[r2SCAN] tetragonal Ti2Ru intermetallic (space group #139): bulk modulus K = 175 GPa
[r²SCAN+rVV10] MnB11S12O54 (space group P1): crystal density = 2.80 g/cm³, E_compound − E_competing phases = 26 meV/atom, energy of cohesion = 5.13 eV/atom
[RPBE] hexagonal gallium titanium nitride (GaTi4N3) (space group #194), (10-10)-oriented surface: Ead of N using RPBE = -1.18 eV
[r2SCAN] MgSO4 (space group Pnma): shear elastic modulus = 50 GPa, elastic modulus = 122 GPa
[r2SCAN] triclinic bismuth molybdenum oxide (BiMoO4) (space group #2): shear elastic modulus = 29 GPa, elastic modulus = 71 GPa
[G0W0 from r²SCAN] orthorhombic thorium tantalum oxide (ThTa2O7) (space group #74): offset of the lowest direct bandgap above the fundamental bandgap in one-shot GW before excitonic corrections = 0.36 eV
[revTPSS] L12 AgCu3 (space group #221): volume per atom = 12.7 Å3/atom
[r2SCAN] tetragonal Ti2RbOSe2 (space group #123): site magnetic moment (max.) = 0.67 Bohr magnetons, magnetisation μ0M = 0.00 T, abs(P(EF)) = 0.00 %, energy change from FM to the most stable non-FM ordering = -31 meV per magnetic atom
[r2SCAN] Na2NiH4 (space group I4/mmm): volume per atom = 11.9 Å3/atom
[r2SCAN] cubic Rh7Sn intermetallic (space group #225): volume per atom = 14.4 Å3/atom
[LDA] rhombohedral diyttrium carbide(10-14) surface (space group #166): vacuum work function = 2.99 eV [measured: Y2C (R-3m): work function = 2.9 eV (polycrystal, photoelectron spectroscopy)]
[r²SCAN+rVV10] Cu2CdGeS4 (space group I-42m): heat of formation = -0.52 eV/atom
[r2SCAN] LuPt2Si (space group Pnma): heat of formation = -1.24 eV/atom
[r²SCAN+rVV10] trigonal ordered MoTe1.5Se0.5 (space group #156): calculated band gap = 0.67 eV
[PBEsol] orthorhombic titanium vanadium carbide (Ti3VC4) (space group #65): magnetic moment per atom = 0.00 μ_B/atom
[r2SCAN] tetragonal SrAg4In8 intermetallic (space group #139): magnetic moment per atom = 0.00 μ_B/atom
[r2SCAN] tetragonal MgZr intermetallic (space group #123): bulk modulus K = 66 GPa
[HSE06] ZrSnF6 (space group P2/c): calculated band gap = 5.04 eV
[r2SCAN] trigonal yttrium scandium tin nitride (Y8Sc18SnN27) (space group #164), (10-11)-oriented surface: specific surface energy = 1.79 J/m²
[r²SCAN+rVV10] Y7Bi4 (space group C2/m) (remark: the magnetic order is undecided): magnetic moment per atom = 0.40 μ_B/atom
[r2SCAN] FeCo4 (space group I4/m), (100) surface: specific surface energy = 2.76 J/m²
[r²SCAN+rVV10] ThSbTe (space group P4/nmm): magnetic moment per atom = 0.00 μ_B/atom
[PBEsol] hexagonal HfTiAl intermetallic (space group #194): crystal density = 7.86 g/cm³, E_compound − E_competing phases = 96 meV/atom, total DOS at the Fermi energy = 1.03 per eV per atom
[r2SCAN] orthorhombic Er2Cu3In5 intermetallic (space group #36): heat of formation = -0.36 eV/atom